How well do first-principles methods describe SrV2O6 (Pnma)?

### Volume
| source | value | notes |
|---|---|---|
| r2SCAN+rVV10 | 12.25 Å³/atom | calculated |
| r2SCAN+U | 12.49 Å³/atom | calculated |
| r²SCAN | 12.48 Å³/atom | calculated |
| HSE06 | 12.64 Å³/atom | calculated |
| measured | 12.49 Å³/atom | diffraction |